Tl4PbSe3 (P4/ncc): theory against experiment

Band gap. Calculations give 0.37 eV with HSE06 and 0.32 eV with r2SCAN+rVV10. Experiment gives 0.34 eV (tetragonal, single crystal, ellipsometry / UV-vis diffuse reflectance).

Density. Calculations give 9.1 g/cm³ with r2SCAN+rVV10. Measurements give 9.067 g/cm³ (tetragonal, calculated from lattice parameters, X-ray).